Simulation summary

With PBE, we obtain for the (001) surface of Mg2ZnO3 [I4/mmm] (6.3 Å film) an ionisation energy of 4.50 eV.
Calculations on quartz-type GeO2 with LDA yield an atomic volume of 12.9 Å^3/atom. In the lab, GeO2 (P3221) shows a volume of 13.54 Å³/atom (298 K, diffraction).
Calculations on the (11-20) surface of La2YLuO6 [P3m1] (3.8 Å film) with PBEsol yield an electron affinity (EA) of 1.55 eV.
Calculations on the Si_Bi defect (4-fold site) in a sheet of Bi2OS2 (on 1 of 8 sublattice sites) with PBEsol yield a cell length a of 3.963 angstrom, an out-of-plane distance between the outermost atoms of 10.75 angstrom, an average distance from the impurity site to the 4 nearest atoms of 1.723 angstrom and a per-atom area change ΔA/A0 of 2.438 %.
With PBE, we obtain for the (100) surface of Ti2SeS [Imm2] (10.0 Å film) a vacuum work function of 3.69 eV.
Calculations on MoWNbS6 [Cm] with PBE+D3(BJ) yield an electronic DOS in a window of about ±0.2 eV centered on the Fermi energy of 0.336 states/eV per atom.
Calculations on Pb4SiGe [P4/mmm] with r²SCAN yield an atomic volume of 30.1 Å^3/atom.
With HSE06, we obtain for TiTl2F6 [P-3m1] a calculated bandgap of 4.79 eV.
With PBEsol, we obtain for Sr substituting for K in antifluorite K2PtCl6 [Fm-3m] (1 in 8) (remark: doubtful) a net spin magnetisation per cell of 0.200 μB and a largest on-site spin moment of 0.023 μB.
With PBEsol, we obtain for Mg4Si3GeN8 [P1] (remark: doubtful: it includes the strain energy of another functional's geometry) an energy of mixing ΔE_mix (reference states: MgGeN2 and MgSiN2, both in space group Pna21) of 4.501 meV per atom.
With PET-OMat-S (machine-learned potential), we obtain for ZnSiPAs [R3m] a ΔEf of -0.20 eV/atom.
With PBE, we obtain for the TiHfSi4 (010) surface [Amm2] (3.6 Å thick film) an E_surf of 1.95 J/m^2.
Calculations on the (11-20) surface of AgCuCl2 [P3m1] (7.9 Å film) with PBE yield an ionisation energy of 5.44 eV.
Calculations on the (010) surface of Ta2O5 [Cmmm] (13.1 Å film) with PBEsol (remark: doubtful: it includes the strain energy of another functional's geometry) yield an E_surf of 0.79 J/m^2.
With PBEsol, we obtain for the GeTe (001) surface [Pnma] (4.3 Å thick film) a calculated bandgap of 0.59 eV. Experiment gives bulk GeTe (amorphous) an optical gap of 0.7 eV (298 K, Tauc gap).
With PBE, we obtain for a neutral Sb vacancy in PbSb2O6 [P-31m] (27-atom cell) a calculated max. energy gap near EF of 1.385 eV and a calculated E_LUMO − E_HOMO of 0.000 eV. Experimentally, undoped PbSb2O6 (P-31m) has a band gap of 3.54 eV (powder, UV-vis diffuse reflectance).